Calculated properties

Lu3InS6 (R-3) by MACE-MPA-0 (machine-learned potential) → E_f -1.64 eV/atom
Hg₂ZnSTe₂ (P3m1), Cu-for-Hg substitution (Cu_Hg) (next to 4 Te), site fraction 1/8 by WC (remark: doubtful: the moment doesn't fit the electron count, so bands are partly filled on this k-mesh) → total spin moment per cell 0.633 μ_B, max. atomic spin moment m_s 0.085 μ_B
(110) Ba₂CdAsBi surface (Cmc2₁), 13.7 Å thick film by DFT-LDA → ionization potential 2.35 eV
zinc(II) selenide (P4₂/mnm) by GGA-PBEsol → cell volume per atom 23.5 Å³/atom [experiment: ZnSe (F-43m): volume 22.55 Å³/atom (diffraction)]